First-principles data

1. A15 Nb3Pb (space group Pm-3n): revTPSS atomic volume 19 Å³/atom; vs measured: volume 18.96 Å³/atom (diffraction)
2. huntite-type Al3B4O12Y: HSE06 hybrid DFT G_iso 91.3 GPa, isotropic modulus of elasticity E 238 GPa, ν (polycrystalline) 0.305, elastic stiffness constant C11 417 GPa, elastic stiffness constant C12 212 GPa, elastic stiffness constant C13 97.2 GPa; vs measured: C11 404.7 GPa (295 K, ultrasonic pulse-echo), C12 211.4 GPa (295 K, ultrasonic pulse-echo), C13 97.5 GPa (295 K, ultrasonic pulse-echo)
3. fluorite-type AuGa2: OFR2 bulk modulus K 100 GPa
4. La4FeSb2Se10 (space group Pbcm): DFT-LDA a-axis length 15.367 Å, b-axis length 7.738 Å, lattice parameter c 13.445 Å; vs measured: a = 15.596, b = 7.869, c = 13.96 Å (293 K, diffraction, on the paper's own axes)
5. alpha-GeSe (space group Pnma): DFT (PBE) E_form -0.2 eV/atom; vs measured: formation enthalpy -50.3 kJ/mol (298.15 K)
6. ReB4 (space group P63/mmc): DFT (PBEsol) G_iso 234 GPa, isotropic modulus of elasticity E 566 GPa, ν (polycrystalline) 0.209, elastic stiffness constant C11 589 GPa, elastic stiffness constant C12 136 GPa, elastic stiffness constant C13 127 GPa
7. CsCl-type AuEr: MS2 atomic volume 22 Å³/atom; vs measured: volume 22.08 Å³/atom (diffraction)
8. tetragonal InSe2Tl: r²SCAN0 G_iso 14.7 GPa, isotropic modulus of elasticity E 37.8 GPa, ν (polycrystalline) 0.280, elastic stiffness constant C11 44.7 GPa, elastic stiffness constant C12 16.4 GPa, elastic stiffness constant C13 14.6 GPa; vs measured: C11 42.11 GPa (single crystal, ultrasonic pulse-echo overlap), C12 12.59 GPa (single crystal, ultrasonic pulse-echo overlap), C13 8.93 GPa (single crystal, ultrasonic pulse-echo overlap)
9. BaCuO5Sm2 (space group Pnma): DFT (PBE) atomic volume 15 Å³/atom; vs measured: volume 14.42 Å³/atom (diffraction)
10. Ga4GePb4S12 (space group P-421c): optB88-vdW a-axis length 12.833 Å, lattice parameter c 6.137 Å; vs measured: a = 12.673, c = 6.128 Å (tetragonal)
11. KO6Os2 (space group Fd-3m): r2SCAN meta-GGA atomic volume 14 Å³/atom; vs measured: volume 14.25 Å³/atom (diffraction)
12. double perovskite AlCa2O6Ta: B3LYP (remark: of the electrons alone, at long wavelengths) optical refractive index 1.95, birefringence 0.0128
13. Ni3Sn4 (space group C2/m): r²SCAN+D4 a-axis length 12.144 Å, b-axis length 4.043 Å, lattice parameter c 5.183 Å, β 105.10 degrees; vs measured: a = 12.214, b = 4.06, c = 5.219 Å (diffraction, on the paper's own axes)
14. cubic perovskite TlMnCl3 (space group Pm-3m): DFT (PBEsol) calculated E_g^dir 2.21 eV
15. cubic BH4Rb (space group F-43m): PBE0 G_iso 7.67 GPa, isotropic modulus of elasticity E 19.1 GPa, ν (polycrystalline) 0.248, elastic stiffness constant C11 28.6 GPa, elastic stiffness constant C12 4.7 GPa, elastic stiffness constant C13 4.7 GPa
16. Tl (space group P63/mmc): vdW-DF-cx sound velocity, longitudinal 1.97 km s⁻¹, speed of sound (shear) 0.777 km s⁻¹, θ_D 83.0 K; vs measured: longitudinal speed of sound 1.63 km/s (hcp), transverse speed of sound 480 m/s, or 0.48 km/s, Debye temperature 78.5 K (compiled low-temperature limit)
17. RTA (AsO5RbTi): PBE+D3 static ε_r 22
18. eitelite C2MgNa2O6: r²SCAN+D4 atomic volume 10 Å³/atom; vs measured: volume 10.54 Å³/atom (diffraction)
19. GeTe4Zr (space group Cmc21): r2SCAN meta-GGA E_form -0.6 eV/atom
20. Cs3Cu2I5 (space group Pnma): MS2 calculated E_g 2.8 eV; vs measured: optical gap 4.25 eV (as the lowest-energy peak, at 10 K, by photoluminescence excitation spectroscopy, on a single crystal)
21. C15 Co2Zr: r²SCAN+D4 a-axis length 6.930 Å; vs measured: a = 6.951 Å (MgCu2 type (C15))
22. BaGa4Se7 (space group Pc): SCAN atomic volume 27 Å³/atom; vs measured: volume 26.01 Å³/atom (93 K, diffraction)
23. SiI4 (space group Pa-3): B3LYP (remark: it relaxed far from the starting structure) calculated E_g 4.4 eV
24. ClNa3O4W (space group P4/nmm): PBE+U a-axis length 7.604 Å, lattice parameter c 5.411 Å; vs measured: a = 7.518, c = 5.36 Å (293 K, diffraction)
25. A15 GeNb3 (space group Pm-3n): PBE0 a-axis length 5.126 Å; vs measured: a = 5.166 Å (β-W)
26. inverse Heusler CoFe2Ga: optB88-vdW atomic volume 12 Å³/atom; vs measured: CoFe2Ga (Fm-3m): volume 11.99 Å³/atom (diffraction)
27. BrOTi (space group Pmmn): PBE0 Ti spin moment 0.68 Bohr magnetons
28. scheelite-type SrMoO4 (space group I41/a): DFT (PBEsol) static ε_r 10; vs measured: static permittivity 9.49 (ceramic, microwave frequency)
29. RhSi (space group P21/c): vdW-DF-cx atomic volume 13 Å³/atom; vs measured: volume 13.04 Å³/atom (diffraction)
30. B1 AgCl: r2SCAN meta-GGA bulk modulus K 51 GPa; vs measured: bulk modulus 43.41 GPa (rock salt, 295 K, adiabatic, from single-crystal elastic constants, ultrasonic pulse)
31. zincblende ClCu (space group F-43m): PBE+D3 (remark: without LO-TO splitting) maximum zone-center phonon frequency (no LO-TO splitting) 161 cm-1; vs measured: highest zone-centre phonon 166 cm⁻¹ (4.2 K, inelastic neutron scattering)
32. B1 PbSe: B3LYP elastic stiffness constant C33 105 GPa, elastic stiffness constant C44 19.5 GPa, elastic stiffness constant C66 19.5 GPa; vs measured: C44 15.9 GPa (rock salt, 298 K)